## VTi2Si3 [Amm2], under 12 GPa pressure
r2SCAN results
lattice constant a: 3.505 Å
lattice constant b: 3.667 Å
lattice constant c: 12.09 Å
density: 4.935 g/cm³
mean distance to the nearest neighbour: 2.539 Å
shortest distance from Ti to its first shell of neighbours: 2.536 Å

## CaBaAs2 [P-6m2]
HSE06 results
lattice constant a: 4.779 Å
lattice constant c: 6.370 Å
density: 4.312 g/cm³
mean distance to the nearest neighbour: 2.862 Å
shortest distance from As to its first shell of neighbours: 2.526 Å
longest distance from As to its first shell of neighbours: 2.526 Å

## AlBAs2 [R3m], uniaxially strained by -3% along [1-100]
r2SCAN results
lattice constant a: 3.619 Å
lattice constant c: 18.65 Å
density: 4.338 g/cm³
mean distance to the nearest neighbour: 2.166 Å
shortest distance from As to its first shell of neighbours: 2.075 Å
longest distance from As to its first shell of neighbours: 2.461 Å

## AlInN2 [P3m1], under 4 GPa pressure
r2SCAN results
lattice constant a: 3.282 Å
lattice constant c: 5.423 Å
density: 5.576 g/cm³
mean distance to the nearest neighbour: 1.937 Å
shortest distance from Al to its first shell of neighbours: 1.847 Å
longest distance from Al to its first shell of neighbours: 1.970 Å

## In4N3As [P3m1], uniaxially strained by -2.4% along [0001]
r2SCAN results
lattice constant a: 3.715 Å
lattice constant c: 12.09 Å
density: 6.620 g/cm³
mean distance to the nearest neighbour: 2.210 Å
mean transverse strain: 0.698 %

## Hf2SnS3Se3 [P3m1]
r2SCAN+D3(BJ) results
lattice constant a: 3.700 Å
lattice constant c: 18.17 Å
density: 6.232 g/cm³
mean distance to the nearest neighbour: 2.607 Å

## wurtzite CdS, uniaxially strained by -1.5% along [1-100]
r2SCAN results
lattice constant a: 4.129 Å
lattice constant c: 6.796 Å
density: 4.729 g/cm³
mean distance to the nearest neighbour: 2.541 Å
shortest distance from S to its first shell of neighbours: 2.541 Å
longest distance from S to its first shell of neighbours: 2.550 Å
experimental value: unstrained CdS (P63mc): a = 5.83 Å; unstrained CdS (greenockite, P63mc): density 4.824 g/cm³ (calculated from cell, X-ray cell)

## Pd3Pt5 [R-3m]
r2SCAN results
lattice constant a: 5.539 Å
lattice constant c: 13.65 Å
density: 17.79 g/cm³
mean distance to the nearest neighbour: 2.770 Å

## Hg4SSeTe2 [I-42m]
r2SCAN results
lattice constant a: 6.328 Å
lattice constant c: 12.59 Å
density: 7.699 g/cm³
mean distance to the nearest neighbour: 2.671 Å

## Li2GeSe3 [Imm2]
HSE06 results
lattice constant a: 3.908 Å
lattice constant b: 12.12 Å
lattice constant c: 5.978 Å
density: 3.794 g/cm³
mean distance to the nearest neighbour: 2.394 Å

## monoclinic AgCNS, under 16 GPa pressure
PBEsol results
lattice constant a: 7.217 Å
lattice constant b: 7.329 Å
lattice constant c: 7.767 Å
density: 5.376 g/cm³
mean distance to the nearest neighbour: 1.508 Å
shortest distance from C to its first shell of neighbours: 1.168 Å
experimental value: AgCNS (C2/c): a = 8.792, b = 7.998, c = 8.207 Å (293 K, X-ray diffraction, on the paper's own axes); AgCNS (C2/c) at ambient pressure: density 3.746 g/cm³

## AgAsO3 [C2/m]
r2SCAN results
lattice constant a: 4.998 Å
lattice constant b: 8.442 Å
lattice constant c: 6.243 Å
density: 6.290 g/cm³
mean distance to the nearest neighbour: 1.933 Å
β of the conventional cell: 112.3 °